DFT results

We ran r²SCAN on PtNi2 (space group No. 139) (remark: without LO-TO splitting) and found that its highest zone-center phonon is 252 cm⁻¹.
When Cs2TaNbO6 (space group No. 123) is calculated with RPBE (remark: without LO-TO splitting), the highest zone-center phonon is 615 cm⁻¹.
We ran PET-OMAD-S+D3(BJ) (machine-learned potential) on InAlP2 (space group P-4m2) (-1% uniaxial strain along [110]) (remark: without LO-TO splitting) and found that its highest zone-center phonon is 428 cm⁻¹.
In the lab, Se (P3221) shows a highest zone-centre phonon of 237 cm⁻¹ (Raman-active A1 mode). When t-selenium is calculated with PBEsol+D3 (remark: without LO-TO splitting), the highest zone-center phonon is 200 cm⁻¹.
When RuZrMo4N6 (space group No. 156) is calculated with MACE-MPA-0 (machine-learned potential) (remark: without LO-TO splitting), the highest zone-center phonon is 587 cm⁻¹.
We ran SevenNet-0 (machine-learned potential) on LiRuN (space group No. 186) (under biaxial strain of +0.8% in the (0001) plane) (remark: without LO-TO splitting) and found that its highest zone-center phonon is 409 cm⁻¹.
We ran LDA on HfSi7C8 (space group No. 156) (remark: without LO-TO splitting) and found that its highest zone-center phonon is 925 cm⁻¹.
We ran r²SCAN on RbO3Br (space group No. 160) (remark: without LO-TO splitting) and found that its highest zone-center phonon is 793 cm⁻¹.